Computed values

Within PBE+D3(BJ), ZrNBr (Pmmn) (-0.8% biaxial strain in the (001) plane) is found to have a theoretical VBM–CBM gap of 1.89 eV.

Within PBE0@PBE, ordered Ge$_{0.4375}$Si$_{0.5625}$ (Pm, monoclinic) (+2.4% (010) biaxial strain) is found to have a theoretical VBM–CBM gap of 1.51 eV.

GeSi4C5 (I-4) was studied in GGA-PBE, where its theoretical VBM–CBM gap equals 1.48 eV.

ordered Ga$_{0.25}$Al$_{0.75}$N (Cm, monoclinic) was studied in LDA, where its theoretical VBM–CBM gap equals 3.49 eV. Experimentally, Ga0.25Al0.75N (alloy, wurtzite, P63mc) has a band gap of 5.25 eV (film, 300 K, deep-UV photoluminescence).

Within vdW-DF, HgZn3S2Se2 (Cm) (+1.5% uniaxial strain along [100], other dimensions held) is found to have a theoretical VBM–CBM gap of 0.64 eV.

Within GGA-PBE, Co2Si (Fm-3m) (spins alternating (110) planes) is found to have a theoretical VBM–CBM gap of 0.00 eV. Measurements on Co2Si (Pnma) find a band gap of 0 eV (metallic, no gap).

Within HSEsol, TiHfBiLiO$_{6}$ (F$\bar{4}$3m, cubic) (at 6 gigapascals) is found to have a theoretical VBM–CBM gap of 2.48 eV.

MoHfSi$_{4}$ (Cmme, orthorhombic) (in the WMoSi$_{4}$ lattice) was studied in r²SCAN, where its theoretical VBM–CBM gap equals 0.00 eV.

Within LDA, CoAuSe4 (P21/c) (+1% biaxial strain in the (001) plane) is found to have a theoretical VBM–CBM gap of 0.00 eV.

Within GGA-PBE, Sn$_{3}$CuHf$_{5}$ (P6$_{3}$/mcm, hexagonal) (-1% (0001) biaxial strain) is found to have a theoretical VBM–CBM gap of 0.00 eV.

Within r²SCAN, Fe$_{4}$TaY (P$\bar{6}$m2, hexagonal) (NM calculation) is found to have a theoretical VBM–CBM gap of 0.00 eV.

Within r²SCAN, TaNb5Mo6Al4 (C2) (+2.4% biaxial strain in the (001) plane, other dimensions held) is found to have a theoretical VBM–CBM gap of 0.00 eV.

GeSb$_{2}$Se$_{2}$Te$_{2}$ (R3m, rhombohedral) (+0.8% (0001) biaxial strain) was studied in LDA (remark: doubtful: the gap is so narrow that the bands may be crossed or inverted), where its theoretical VBM–CBM gap equals 0.14 eV.

Within HSE06@PBE, ZrHf$_{2}$Si$_{3}$N$_{8}$ (P1, triclinic) is found to have a theoretical VBM–CBM gap of 4.01 eV.

AlGaInAs$_{3}$ (P3m1, trigonal) was studied in AM05, where its theoretical VBM–CBM gap equals 0.21 eV.

Within r²SCAN, ordered Ba$_{0.5}$Sr$_{0.5}$TiO$_{3}$ (Fm$\bar{3}$m, cubic) (-0.5% uniaxial deformation along [110]) is found to have a theoretical VBM–CBM gap of 2.21 eV. In the lab, Ba0.5Sr0.5TiO3 (alloy, Pm-3m) shows an optical gap of 3.05 eV (film, spin-coated at 5500 rpm on Si, annealed at 850 C, Tauc plot from reflectance).

Ga$_{2}$InSc$_{3}$N$_{6}$ (C2, monoclinic) (in the Sc$_{3}$InAl$_{2}$N$_{6}$ lattice) was studied in LDA, where its theoretical VBM–CBM gap equals 1.57 eV.

GaScO$_{3}$ (R32, rhombohedral) was studied in GGA-PBE, where its theoretical VBM–CBM gap equals 3.97 eV.

ordered Sn$_{0.5}$Ge$_{1.5}$SiN$_{4}$ (Pm, monoclinic) (+1.5% uniaxial deformation along [100]) was studied in GGA-PBE, where its theoretical VBM–CBM gap equals 1.91 eV.

Within LAK, Cd5ZnS5Se (P3m1) is found to have a theoretical VBM–CBM gap of 1.66 eV.

Within GGA-PBE, BaCuRuAs2 (I-4m2) (+3% uniaxial strain along [001], other dimensions held) is found to have a theoretical VBM–CBM gap of 0.00 eV.

Al$_{2}$PdCd (Fm$\bar{3}$m, cubic) was studied in r²SCAN, where its theoretical VBM–CBM gap equals 0.00 eV.

2H-Si$_{0.5}$Ge$_{0.5}$ was studied in LDA (VWN), where its theoretical VBM–CBM gap equals 0.36 eV. When Si0.5Ge0.5 (alloy, amorphous) is measured, the optical gap is 1.45 eV (film, hydrogenated a-Si,Ge:H, about 50 at.% Ge, glow discharge, Tauc plot).

Within WC, Hf$_{2}$TiSiO$_{8}$ (Pm, monoclinic) is found to have a theoretical VBM–CBM gap of 1.93 eV.

Within r²SCAN, Hf2SnSiO8 (I-4m2) (+2.4% uniaxial strain along [110], other dimensions held) is found to have a theoretical VBM–CBM gap of 4.05 eV.

Within GGA-PBE, Cs4V2S5 (Cm) (-2.4% biaxial strain in the (010) plane) is found to have a theoretical VBM–CBM gap of 0.00 eV.

ZnBaSe$_{2}$ (P3m1, trigonal) (at 1 gigapascals) was studied in HSE06@PBE, where its theoretical VBM–CBM gap equals 1.36 eV.

Within B3LYP, TlInS$_{2}$-III is found to have a theoretical VBM–CBM gap of 1.38 eV. Experimentally, TlInS2 (layered, C2/c) has a band gap of 2.28 eV (fundamental absorption edge).

Ge2O3H2 (R-3) (+1.5% shear strain between [11-20] and [1-100]) was studied in HSE06@PBE, where its theoretical VBM–CBM gap equals 6.05 eV.

Within r2SCAN+rVV10, W$_{2}$Si$_{3}$C$_{5}$ (I$\bar{4}$m2, tetragonal) (-3% (001) biaxial strain) is found to have a theoretical VBM–CBM gap of 0.00 eV.

Within GGA-PBEsol, 8H-SiC (P6$_{3}$mc, hexagonal) (biaxially strained by +2% in the (0001) plane, cell otherwise fixed) is found to have a theoretical VBM–CBM gap of 1.58 eV. In the lab, unstrained SiC (8H, P63mc) shows a band gap of 2.86 eV (indirect, exciton gap).

ordered CsPbBr$_{2.5}$I$_{0.5}$ (Cmmm, orthorhombic) (+0.8% (010) biaxial strain) was studied in HSE06@PBE, where its theoretical VBM–CBM gap equals 2.07 eV.